DFT results

Compound, Space group, Case, Method, Remark, Result, measured
Cu2CdGeS3Se, Cm, -, HSE06, -, calculated largest energy gap near the Fermi level 1.449 eV; calculated ε(lowest unoccupied) − ε(highest occupied) 1.449 eV, -
Bi2Si3O9, #176, "S_{O} center (next to 2 Si), 1 in 18", M05, -, calculated largest energy gap near the Fermi level 5.691 eV; calculated ε(lowest unoccupied) − ε(highest occupied) 5.691 eV, -
zeta-niobium pentoxide, -, -, DD-PBE0, -, calculated largest energy gap near the Fermi level 4.244 eV; calculated ε(lowest unoccupied) − ε(highest occupied) 4.244 eV, Nb2O5 (phase not stated): band gap 3.4 eV (approximate)
GaS, Pnnm, -, DD-RSH-CAM, -, calculated largest energy gap near the Fermi level 2.963 eV; calculated ε(lowest unoccupied) − ε(highest occupied) 2.963 eV, GaS (P63/mmc): band gap 2.5 eV
α-nickel molybdate, -, "Mn_{Ni} center (site 1 of 2), 1 in 4", PBEsol, "doubtful: the moment doesn't fit the electron count, so bands are partly filled on this k-mesh", calculated largest energy gap near the Fermi level 0.561 eV; calculated ε(lowest unoccupied) − ε(highest occupied) 0.000 eV, undoped NiMoO4 (C2/m): band gap 2.0 eV
MoWSeTe3, #25, "V_{Te}⁰ center (site 3 of 3), 24-atom cell", GW (G0W0@r2SCAN), -, calculated largest energy gap near the Fermi level 0.688 eV; calculated ε(lowest unoccupied) − ε(highest occupied) 0.688 eV, -
Si3Ge2Sn, #6, "In_{Si} center (site 5 of 6), 1 in 12", HSE06, -, calculated largest energy gap near the Fermi level 0.302 eV; calculated ε(lowest unoccupied) − ε(highest occupied) 0.000 eV, -
Al2B4N5As, #146, "Cd_{Al} center (site 2 of 2), 1 in 8", DD-PBE0, -, calculated largest energy gap near the Fermi level 3.174 eV; calculated ε(lowest unoccupied) − ε(highest occupied) 1.132 eV; total spin moment m_s of the cell 1 Bohr magnetons; largest single-site spin moment (m_max) 0.130 Bohr magnetons, -
Al3Ga4As6Sb, #8, -, mBEEF, -, calculated largest energy gap near the Fermi level 0.289 eV; calculated ε(lowest unoccupied) − ε(highest occupied) 0.289 eV, -
lutetium manganese selenide (Lu2MnSe4), #141, "Hf_{Lu} center, 1 in 8", vdW-DF, "doubtful: the moment doesn't fit the electron count, so bands are partly filled on this k-mesh", calculated largest energy gap near the Fermi level 0.639 eV; calculated ε(lowest unoccupied) − ε(highest occupied) 0.000 eV, -
magnesium cadmium zinc oxide (MgCd3Zn2O6), #6, "Fe_{Zn} center (site 1 of 2), 1 in 4", r2SCAN+rVV10, "doubtful: the moment doesn't fit the electron count, so bands are partly filled on this k-mesh", calculated largest energy gap near the Fermi level 0.518 eV; calculated ε(lowest unoccupied) − ε(highest occupied) 0.000 eV, -
AlAgSe2O8, #12, "Ta_{Se} center, 1 in 8", HSE06, -, calculated largest energy gap near the Fermi level 2.654 eV; calculated ε(lowest unoccupied) − ε(highest occupied) 0.700 eV; total spin moment m_s of the cell 1 Bohr magnetons; largest single-site spin moment (m_max) 0.508 Bohr magnetons, -
Ba8AgAs5, I-4, -, PBEsol, -, calculated largest energy gap near the Fermi level 0.932 eV; calculated ε(lowest unoccupied) − ε(highest occupied) 0.932 eV, -
m-gallium telluride, -, "Hg_{Ga} center (site 1 of 3), 16.7% Hg", r2SCAN+D3(BJ)-ATM, -, calculated largest energy gap near the Fermi level 0.961 eV; calculated ε(lowest unoccupied) − ε(highest occupied) 0.000 eV, "undoped GaTe (monoclinic, C2/m): band gap 1.7 eV"
Sr2SbSnAs, #2, -, r2SCAN, -, calculated largest energy gap near the Fermi level 0.510 eV; calculated ε(lowest unoccupied) − ε(highest occupied) 0.510 eV, -
lead cadmium tin sulfide (Pb2CdSn3S6), #2, -, N12, -, calculated largest energy gap near the Fermi level 0.553 eV; calculated ε(lowest unoccupied) − ε(highest occupied) 0.553 eV, -
rubidium sodium copper phosphide (RbNaCuP), #11, "V_{Cu}⁰ center, 32-atom cell", DD-r2SCANH, -, calculated largest energy gap near the Fermi level 0.971 eV; calculated ε(lowest unoccupied) − ε(highest occupied) 0.296 eV; total spin moment m_s of the cell 1 Bohr magnetons; largest single-site spin moment (m_max) 0.171 Bohr magnetons, -
Sn2Pb6Se2AsTe5, #8, far pair, HSE06, -, calculated largest energy gap near the Fermi level 0.574 eV; calculated ε(lowest unoccupied) − ε(highest occupied) 0.000 eV, -
magnesium zinc oxide (MgZn2O3), #119, -, r2SCAN+D3(BJ), -, calculated largest energy gap near the Fermi level 1.956 eV; calculated ε(lowest unoccupied) − ε(highest occupied) 1.956 eV, "MgZn2O3 (alloy, P63mc): band gap 3.99 eV (film, optical transmission)"
intermetallic CrAl, #227, "Cr_{Al}⁰ center, 32-atom cell", MS0, doubtful, calculated largest energy gap near the Fermi level 0.520 eV; calculated ε(lowest unoccupied) − ε(highest occupied) 0.520 eV, -
Ga2AlAs3, R3, "neutral As vacancy (site 3 of 4), 48-atom cell", DD-r2SCANH, doubtful, calculated largest energy gap near the Fermi level 0.918 eV; total spin moment m_s of the cell 1 Bohr magnetons, -
Al5GaP3As3, #25, "V_{P}⁰ center (site 3 of 3), 24-atom cell", SCAN, -, calculated largest energy gap near the Fermi level 0.887 eV; calculated ε(lowest unoccupied) − ε(highest occupied) 0.000 eV, -
copper aluminum diselenide, #84, "V_{Se}⁰ center, 32-atom cell", LDA, -, calculated largest energy gap near the Fermi level 2.276 eV; calculated ε(lowest unoccupied) − ε(highest occupied) 2.276 eV, "undoped CuAlSe2 (chalcopyrite, I-42d): band gap 2.71 eV"
germanium diarsenide, -, "Ge_{As}⁰ center (site 4 of 4) in a sheet, 48-atom cell", r2SCAN, -, calculated largest energy gap near the Fermi level 0.659 eV; calculated ε(lowest unoccupied) − ε(highest occupied) 0.376 eV, -
lithium magnesium iron oxide (LiMgFeO3), #5, "Sn_{Fe} center, 1 in 8", r2SCANh, -, calculated largest energy gap near the Fermi level 2.006 eV; total spin moment m_s of the cell 4 Bohr magnetons; largest single-site spin moment (m_max) 4.109 Bohr magnetons, -
eulytite (bismuth orthosilicate), -, "Co_{Bi} center, 1 in 8", r2SCAN, -, calculated largest energy gap near the Fermi level 2.489 eV; calculated ε(lowest unoccupied) − ε(highest occupied) 1.110 eV, "undoped Bi4Si3O12 (I-43d): optical gap 4.35 eV (single crystal, transmission cut-off wavelength)"
Zn2Cd2SeTe3, #5, "Sb_{Te} center (site 1 of 2), 1 in 12", HSE06, -, calculated largest energy gap near the Fermi level 1.563 eV; calculated ε(lowest unoccupied) − ε(highest occupied) 0.000 eV, -
monoclinic CaGe2O5, -, "As_{Ge} center (6-fold site), 1 in 8", PBEsol, -, calculated largest energy gap near the Fermi level 1.868 eV; calculated ε(lowest unoccupied) − ε(highest occupied) 0.000 eV, -
Zn2SSe, #26, -, r2SCAN, -, calculated largest energy gap near the Fermi level 2.083 eV; calculated ε(lowest unoccupied) − ε(highest occupied) 2.083 eV, -
lithium iron oxide (LiFeO3), #1, "Mn_{Fe} center (site 2 of 2), 1 in 6", HISS, not the ground state, calculated largest energy gap near the Fermi level 2.079 eV; calculated ε(lowest unoccupied) − ε(highest occupied) 2.079 eV; total spin moment m_s of the cell 17 Bohr magnetons; largest single-site spin moment (m_max) 2.789 Bohr magnetons, -
scandium zinc gallium oxide (ScZn3GaO6), #160, "V_{O}⁰ center (site 1 of 6), 33-atom cell", HSE12, -, calculated largest energy gap near the Fermi level 3.306 eV; calculated ε(lowest unoccupied) − ε(highest occupied) 3.306 eV, -
PdSiS2Se, #12, "As_{Se} center, 1 in 6", SOGGA, doubtful, calculated largest energy gap near the Fermi level 0.322 eV, -